## Rb2CaZnF6 [P4/mmm]
DFT (PBEsol) results
lattice parameter a: 4.325 Å
c: 8.426 Å
crystallographic density Dx: 4.112 g/cm^3
mean nearest-neighbour (NN) spacing: 2.252 Å

## NbWMoSi6 [Fmm2]
DFT (PBEsol) results
lattice parameter a: 4.551 Å
b-axis lattice constant: 7.931 Å
c: 13.65 Å
crystallographic density Dx: 7.295 g/cm^3
mean nearest-neighbour (NN) spacing: 2.614 Å
shortest Si–X distance (X in the first shell): 2.605 Å

## TaCoAs [Pnma]
DFT (PBE) results
lattice parameter a: 6.280 Å
b-axis lattice constant: 3.746 Å
c: 7.164 Å

## rhombohedral cadmium metastannate [R32], +0.75% uniaxial strain along [1-100]
DFT (PBEsol) results
lattice parameter a: 5.607 Å
c: 14.39 Å
crystallographic density Dx: 7.139 g/cm^3
mean nearest-neighbour (NN) spacing: 2.114 Å
shortest O–X distance (X in the first shell): 2.068 Å
longest O bond length in the first coordination shell: 2.202 Å
experiment: unstrained CdSnO3 (perovskite type, Pnma): density = 7.615 g/cm³ (X-ray cell volume)

## MnGa4 [Im-3m], -1.5% uniaxial strain along [111]
DFT (PBE) results
lattice parameter a: 5.600 Å
crystallographic density Dx: 6.314 g/cm^3
mean nearest-neighbour (NN) spacing: 2.419 Å
shortest Mn–X distance (X in the first shell): 2.395 Å
longest Mn bond length in the first coordination shell: 2.435 Å
mean lateral strain ε_lat: 0.325 %
experiment: unstrained MnGa4 (cubic PtHg4 type, Im-3m): a = 5.596 Å (300 K, powder X-ray diffraction)

## hexagonal Co1 Ga3 Ho2 [P6₃/mmc]
DFT (PBE) results
lattice parameter a: 5.471 Å
c: 8.397 Å

## double perovskite Sr2FeCoO6 [Fm-3m]
DFT (PBEsol) results
lattice parameter a: 7.550 Å
crystallographic density Dx: 5.957 g/cm^3
mean nearest-neighbour (NN) spacing: 2.039 Å

## WMoS4, sheet
DFT (PBE) results
lattice parameter a: 3.187 Å
b-axis lattice constant: 5.521 Å
mean nearest-neighbour (NN) spacing: 2.414 Å
height difference Δz between the highest and lowest atoms: 3.134 Å

## hexagonal N2 Nb1 V1 [P6̄], +3% biaxial strain in the (0001) plane
DFT (PBEsol) results
lattice parameter a: 5.055 Å
c: 5.444 Å
crystallographic density Dx: 7.106 g/cm^3
mean nearest-neighbour (NN) spacing: 2.141 Å
shortest Nb–X distance (X in the first shell): 2.183 Å
longest Nb bond length in the first coordination shell: 2.216 Å

## orthorhombic Co1 Fe3 Ni2 [Pmmm], at 5 GPa
DFT (PBE) results
lattice parameter a: 2.495 Å
b-axis lattice constant: 3.523 Å
c: 7.543 Å
crystallographic density Dx: 8.611 g/cm^3
mean nearest-neighbour (NN) spacing: 2.495 Å
shortest Co–X distance (X in the first shell): 2.495 Å

## monoclinic Nb1 O8 Ti3 [P2/m], +3% biaxial strain in the (100) plane
DFT (PBE) results
lattice parameter a: 4.543 Å
b-axis lattice constant: 3.072 Å
c: 9.701 Å
crystallographic density Dx: 4.471 g/cm^3
mean nearest-neighbour (NN) spacing: 1.988 Å
shortest O–X distance (X in the first shell): 1.948 Å

## Au1 Cu1 F2 O4, two-dimensional structure
DFT (PBE) results
lattice parameter a: 3.980 Å
b-axis lattice constant: 6.678 Å
mean nearest-neighbour (NN) spacing: 1.633 Å
height difference Δz between the highest and lowest atoms: 2.048 Å